{"formula": "strontium metasilicate", "sg": "Pm-3m", "xc": "r²SCAN", "atomic volume [Å³ per atom]": 9.8, "measured": "SrSiO3 (C2/c): volume = 14.87 Å³/atom (293 K, diffraction)"}
{"formula": "iron monoboride", "sg": "P-6m2", "xc": "PET-OMat-S (machine-learned potential)", "atomic volume [Å³ per atom]": 8.1, "measured": "FeB (Pnma): volume = 8.23 Å³/atom (300 K, diffraction)"}
{"formula": "SrCo2N2", "sg": "I4/mcm", "xc": "r2SCAN+rVV10", "atomic volume [Å³ per atom]": 14.7}
{"formula": "SrAu2Sn2", "sg": "P-1", "xc": "SevenNet-0 (machine-learned potential)", "atomic volume [Å³ per atom]": 26.4}
{"formula": "VNbO4", "sg": "C2/m", "xc": "PET-OMat-S (machine-learned potential)", "atomic volume [Å³ per atom]": 13.5}
{"formula": "K3Mg2ZnAs3O12", "sg": "C2", "xc": "HSE06", "atomic volume [Å³ per atom]": 17.7}
{"formula": "Mo2SSe3", "sg": "Pmn21", "xc": "rVV10", "atomic volume [Å³ per atom]": 20.6}
{"formula": "Ba4SrAu", "sg": "P2_1/m", "xc": "r2SCAN+D3(BJ)-ATM", "atomic volume [Å³ per atom]": 52.9}